First-principles data

TiSiO4 (titanium orthosilicate) in Cmmm, orthorhombic, +2% biaxial strain in the (001) plane; DFT (PBE) (remark: doubtful); lowest zone-center optical phonon frequency (negative if imaginary): -106.3 cm⁻¹; average electronic part of the relative permittivity: 5.806
MnFePtNi5 in Pmmm; MACE-MPA-0 (machine-learned potential); formation enthalpy: -0.15 eV per atom
normal spinel zinc orthostannate; HSE06@PBE; calculated E_gap: 2.18 eV
cubic boron phosphide, +3% uniaxial strain along [111], other dimensions held; PET-OMat-S (machine-learned potential); strain energy Es: 11.54 meV per atom; σ_uniaxial (tensile > 0): 10.35 GPa
TbCo4Al8 in I4/mmm, tetragonal; DFT (PBE); unit-cell parameter a: 8.540 angstrom; c-axis lattice parameter: 5.104 angstrom
zinc-blende gallium nitride in F-43m, cubic; DFT (PBEsol); static εr: 10.5 [lab value: static permittivity = 9.3 (zincblende)]
CaSc2Si2O8 in P-3c1, -0.8% biaxial strain in the (0001) plane; DFT (PBE); relative change in the (0001) interplanar spacing: 0.848 %
ScCo6InN2 in P4/mmm, tetragonal; DFT (PBEsol); density of states within about 0.2 eV of the Fermi energy: 0.652 states/eV per atom; spin polarization near EF: -19.20 %; maximum atom-resolved spin moment: 0.911 μB
O3-potassium chromite; DFT (PBEsol) (remark: not the ground state; without LO-TO splitting); ω_max(Γ): 537 cm⁻¹
cubic double perovskite Ba2AgO6I; MACE-MPA-0 (machine-learned potential); polycrystalline shear modulus in the Voigt-Reuss-Hill approximation: 31.03 GPa; VRH-averaged elastic modulus E: 80.59 GPa; second-order elastic constant C11: 105.8 GPa; second-order elastic constant C12: 47.13 GPa; second-order elastic constant C44: 32.20 GPa; Voigt-Reuss-Hill Poisson ratio ν_VRH: 0.299
CSi2 in C2/m, -0.8% biaxial strain in the (100) plane; GFN1-xTB (tight binding); V/N: 14.3 Å3/atom
LaVGe3 in P63/mmc; DFT (PBE); crystal density: 6.934 g/cc; mean nearest-neighbor separation: 2.670 angstrom; unit-cell parameter a: 6.308 angstrom; c-axis lattice parameter: 5.666 angstrom; mean V-site bond distance (CN = 6): 2.546 angstrom [lab value: a = 6.259, c = 5.699 Å (polycrystal, powder X-ray diffraction)]
cubic lead zirconate; mBJ; calculated E_gap: 3.45 eV
Sn2GeSi in R3m; LAK; formation enthalpy: 0.24 eV per atom
LaSc2N3 in P-3m1, trigonal; DFT (PBE); formation enthalpy: -1.56 eV per atom
wurtzite MgSe in P63mc; PET-OMAD-S (machine-learned potential); lowest zone-center optical phonon frequency (negative if imaginary): 42.08 cm⁻¹